Calculated properties

According to PW91, a neutral chlorine vacancy defect (Vac_{Cl}) in tetragonal ordered KBr0.5Cl0.5 (space group P4/mmm) (32-atom supercell) has a M_tot per cell of 0.963 μ_B and a maximum atom-resolved spin moment of 0.010 μ_B.

According to PET-MAD-S 1.6 (machine-learned potential), VB (space group Fm-3m) has a formation energy per atom of -0.4 eV atom⁻¹. As measured, VB (Cmcm) has a formation enthalpy of -138.49 kJ/mol (298 K).

At the PBEsol level, the (001) fcc ruthenium surface (film thickness 20.7 Å) shows an E_vac − E_F of 5.0 eV. Experiment gives Ru (P63/mmc) a work function of 5.52 eV ((001) face, macroscopic work function).

At the PET-MAD-S 1.6 (machine-learned potential) level, F substituting for C (site 3 of 3) in Hf2Ti4C3N3 (space group P1) (1 in 6) shows a ΔE_sub of -2.4 eV.

At the LDA level, the (001) γ-lithium aluminate surface (film thickness 4.7 Å) (remark: doubtful: it includes the strain energy of another functional's geometry) shows a surface energy of 1.8 J/m².

According to LDA, a two-dimensional crystal of graphite (carbon) (space group P63/mmc) (thickness of 4 layers) (remark: without LO-TO splitting) has a highest Γ-point phonon frequency of 1617 1/cm.

According to PET-MAD-S 1.6 (machine-learned potential), a sheet of ScNbPTe2 (space group R3m) (1 layer) (remark: doubtful: it includes the strain energy of another functional's geometry) has a formation energy per atom of -1.0 eV atom⁻¹.

According to PBEsol, CoPt (space group C2/m) has a formation energy per atom of -0.1 eV atom⁻¹. Experimentally, CoPt (P4/mmm) has a formation enthalpy of -25 kJ/mol (thermochemical compilation).

According to PBEsol, the (100) monoclinic ScGaO3 surface (space group C2/m) (film thickness 6.3 Å) (remark: doubtful: it includes the strain energy of another functional's geometry) has a surface energy of 0.6 J/m².

At the PBE level, the (11-20) rhombohedral Cd3Hg2S3Se2 surface (space group R3m) (film thickness 6.4 Å) shows an EA of 4.4 eV.

At the PBE level, a neutral oxygen vacancy defect (Vac_{O}) (site 4 of 4) in monoclinic PbSi3O8 (space group C2) (24-atom cell, chemical potentials of the pure elements) (remark: doubtful: it includes the strain energy of another functional's geometry) shows a formation enthalpy of 2.3 eV.

According to HSE06+D3(BJ), the (11-20) 3R-copper indium oxide surface (film thickness 10.1 Å) has an E_vac − E_VBM of 5.3 eV.